First-principles data

Within r2SCAN meta-GGA, PtGeNiSi3 in Pm (on the lattice of PtPdNiSi3) is found to have a mean distance to the nearest neighbour of 2.293 Å and a mean distance from the Ge site to its first shell of neighbours of 2.658 Å.
Within OFR2, AgAlCuPt in No. 47 is found to have a density of states within about 0.2 eV of the Fermi level of 0.374 states/eV per atom and a mean Fermi velocity of 6.992 10⁵ m/s.
Within HSE06 hybrid DFT, Al2CoO8S in No. 65 (under biaxial strain of -0.8% in the (001) plane) is found to have a largest spin moment on one atom of 0.885 μB, an energy relative to the unstrained cell of 1.792 meV/atom and a mean in-plane stress, positive in tension of -3.869 GPa.
Within GGA-PBEsol, PdRu3Ti8 in No. 123 is found to have a formation energy of -0.51 eV/atom.
Rh5Sn3 in No. 65 (under biaxial strain of -3.6% in the (001) plane) was studied in PET-MAD-S 1.6 (machine-learned potential), where its volume equals 15.4 Å³/atom.
Within r2SCAN meta-GGA, Br5Cs2IMo in No. 107 is found to have a magnetic moment of 0.22 μB/atom.
Within HSE06+D3(BJ), F2O3S2Si in No. 152 (remark: doubtful: it includes the strain energy of another functional's geometry) is found to have a formation energy of -1.44 eV/atom.
Hf2Se4TaTe2 in No. 12 was studied in r2SCAN+D3(BJ), where its lattice constant a equals 14.37 Å, its lattice constant b equals 3.723 Å, its lattice constant c equals 9.383 Å, its density equals 7.805 g/cm³, its mean distance to the nearest neighbour equals 2.664 Å and its β of the conventional cell equals 109.9 °.
Sc2NbVO8 in I-4m2 (on the lattice of Y2NbVO8) was studied in HSE06 hybrid DFT, where its calculated band gap equals 4.51 eV.
Within DFT-LDA, Cs2F6Re in No. 164 is found to have a largest spin moment on one atom of 2.283 μB.
Ag2ZnSiO4 in I-4 was studied in HSE06 hybrid DFT, where its calculated smallest direct gap equals 2.524 eV and its median energy of the optical transitions equals 10.21 eV.
CMoO2Sr in No. 123 was studied in PBEsol+DMFT, where its largest lasting moment of a d shell in the paramagnet equals 0.097 μB, its largest instantaneous moment of a d shell equals 1.671 μB and its mass enhancement of the quasiparticles equals 1.077.
AsLiSr in No. 194 was studied in optPBE-vdW, where its bulk modulus equals 41 GPa.
Within HSE06 hybrid DFT, Cd2MgO5Zn2 in No. 1 (under biaxial strain of -2% in the (001) plane) is found to have a calculated smallest direct gap of 1.931 eV.
AlNaS2 in No. 166 was studied in r2SCAN meta-GGA (remark: doubtful), where its hole mass (harmonic mean over directions) equals 0.795 m_e.
Within vdW-DF2, Co4Ge6Hf in No. 121 (under uniaxial strain of +0.5% in the [110] direction) is found to have a density of states within about 0.4 eV of the Fermi level of 0.525 states/eV per atom.
ClMnO3 in No. 36 (at 4 GPa) was studied in HSE06+D3, where its volume equals 15.0 Å³/atom.
SbSc4Te3 in No. 65 was studied in MACE-MPA-0 (machine-learned potential), where its volume equals 25.8 Å³/atom.
RhTeCl in C2/m (+2.4% shear strain between [001] and [010]) was studied in r2SCAN+rVV10 (remark: doubtful), where its electron effective mass equals 0.46 m_e.
Within GGA-PBEsol, Mo3Fe in Pm-3n is found to have a bulk modulus of 260 GPa.
BiO3Sc in No. 9 (under uniaxial strain of +1.5% in the [001] direction) was studied in r2SCAN meta-GGA, where its electron effective mass equals 0.53 m_e.
Within HSE06 hybrid DFT, B2 NiTi in No. 221 (at 4 GPa) is found to have a density of states within about 0.2 eV of the Fermi level of 0.695 states/eV per atom and a mean Fermi velocity of 5.795 10⁵ m/s.
BaAu3Ni2 in P6/mmm was studied in GGA-PBEsol, where its density equals 12.64 g/cm³, its mean distance to the nearest neighbour equals 2.713 Å, its lattice constant a equals 5.590 Å, its lattice constant c equals 4.103 Å and its mean distance from the Au site to its 8 nearest neighbours equals 2.703 Å.
Within mTASK, Al3Co2Ru in No. 156 is found to have a calculated band gap of 0.00 eV.
Within HSE06+D3, As4Te5 in No. 11 (at 2 GPa) is found to have a calculated smallest direct gap of 1.168 eV.
NbRu2Zn in Fm-3m was studied in GGA-PBEsol, where its formation energy equals -0.24 eV/atom.
AgCu2 in No. 139 (using the Pd2Ag cell parameters) was studied in vdW-DF-cx, where its density of states within about 0.2 eV of the Fermi level equals 0.325 states/eV per atom and its mean Fermi velocity equals 9.870 10⁵ m/s.
BaIn3Mg in No. 119 (under uniaxial strain of +0.75% in the [100] direction) was studied in BEEF-vdW, where its volume equals 31.1 Å³/atom.
Within PET-MAD-S 1.6+D3(BJ) (machine-learned potential), C9H8INO2S in P-1 (at 6 GPa) is found to have a volume of 9.4 Å³/atom. In experiments on C9H8INO2S (P-1) at ambient pressure, the volume is 12.69 Å³/atom (298 K, diffraction).
La3Ru2Ge3 in C2/m (-2% biaxial strain in the (010) plane) was studied in r2SCAN meta-GGA, where its lattice constant a equals 15.98 Å, its lattice constant b equals 4.535 Å, its lattice constant c equals 5.149 Å, its density equals 7.590 g/cm³, its mean distance to the nearest neighbour equals 2.703 Å and its shortest distance from Ge to its first shell of neighbours equals 2.456 Å.
Cr2O6ScV in No. 146 was studied in MS-PBEl (remark: not the ground state), where its largest spin moment on one atom equals 2.910 μB.
GeH12SiSr2 in No. 166 was studied in GLLB-SC, where its hole mass (harmonic mean over directions) equals 1.054 m_e.